{"compound": "hexagonal magnesia", "space_group": "P6_3mc", "method": "DFT-PBEsol", "mean atomic volume [Å3/atom]": 12.0, "experiment": "MgO (Fm-3m): volume = 9.34 Å³/atom (diffraction)"}